Calculated properties

| Compound | Space group | Case | Method | Calculated VBM–CBM gap [eV] | measured |
|---|---|---|---|---|---|
| w-AlN | - | biaxially strained by -2.4% in the (10-10) plane | TASK | 6.04 | unstrained AlN (2H, P63mc): band gap 6.2 eV (direct) |
| orthorhombic CaZnAl intermetallic | Imma, No. 74 | - | DFT-HSE06 | 0.00 | - |
| rhombohedral hafnium niobium germanide (HfNbGe2) | R-3m, No. 166 | - | DFT-HSE06 | 0.00 | - |
| rhombohedral bismuth indium sulfide (BiInS3) | R-3, No. 148 | - | DFT-HSE06 | 1.92 | BiInS3 (Pnma): band gap 1.3 eV (film, 500 nm, optical absorption) |
| orthorhombic lead mercury zinc telluride (PbHg2ZnTe4) | Pmm2, No. 25 | - | DFT-HSE06 | 0.73 | - |
| cubic ZrRhBi intermetallic | F-43m, No. 216 | - | B1WC | 1.71 | - |
| Cs4BeSb2 | R-3m | on the lattice of Cs4BeAs2 | DFT-HSE06 | 2.05 | - |
| tetragonal ScRu2GeP | I4mm, No. 107 | - | DFT-HSE06 | 0.00 | - |
| SnPtS4 | P-3m1 | +1.5% uniaxial strain along [1-100] | rev-vdW-DF2 | 0.45 | - |
| SnSi3Ge4 | R3m | - | DFT-HSE06 | 0.45 | - |
| tetragonal ZrNbRe2 intermetallic | P4/mmm, No. 123 | [100], [001] shear strain component = +3.38% | DFT-HSE06 | 0.00 | - |
| ZnAs2 | Pna21 | - | SCAN+rVV10 | 1.17 | ZnAs2 (P21/c): band gap 0.92 eV |